Computed values

Within PET-OMat-S (machine-learned potential), L12 Pt₃Y (Pm-3m, no. 221) is found to have an energy of formation of -1.01 eV per atom. In the lab, Pt3Y (Pm-3m) shows a formation enthalpy of -347.6 kJ/mol (direct synthesis calorimetry).
Within PET-OMAD-S (machine-learned potential), tetragonal MoSiAs (P4/nmm, no. 129) is found to have an energy of formation of -0.37 eV per atom.